Calculated properties

Ca2SrBaF8 [I4/mmm, no. 139] by DFT (r2SCAN) → volume 15.6 Å³/atom
RePt3 [R-3m] by r²SCAN+rVV10 → volume 14.9 Å³/atom
TcReMoSr2TlO12 [C2/c, no. 15] by DFT (r2SCAN) → volume 15.6 Å³/atom
MnGe (manganese monogermanide) [P6_3/mmc, no. 194] by DFT (r2SCAN) → volume 16.3 Å³/atom
TiTl4S4 [P2_1/c, no. 14] by r²SCAN+rVV10 → volume 27.8 Å³/atom
SnWTa [P4/nmm, no. 129] by DFT (r2SCAN) → volume 18.7 Å³/atom
Sm3IrIn5 [P-62m] by DFT (r2SCAN) → volume 25.4 Å³/atom
MgB2C2 [Cmce, no. 64] by r²SCAN+rVV10 → volume 9.5 Å³/atom
Mg6SbAsN2 [Pmma, no. 51] by r²SCAN+rVV10 → volume 15.5 Å³/atom
TbS2 (terbium disulfide) [P2_1/c, no. 14] by hybrid DFT (HSE06) → volume 20.2 Å³/atom
Ga4Ti5 [P6_3/mcm, no. 193] by DFT (r2SCAN) → volume 16.0 Å³/atom [experimental value: volume = 16.21 Å³/atom (diffraction)]
Ge3B7As3N7 [P3, no. 143] by DFT (r2SCAN) → volume 14.7 Å³/atom
Hf5Au2B8 [P-3m1] by DFT (PBEsol) → volume 11.6 Å³/atom
SnZnK2O3 [P2_13, no. 198] by DFT (r2SCAN) → volume 21.0 Å³/atom
Cd2TaHf3B6 [P3m1, no. 156] by DFT (r2SCAN) → volume 12.5 Å³/atom
Zn24Ni15Ca [P-1, no. 2] by DFT (r2SCAN) → volume 12.8 Å³/atom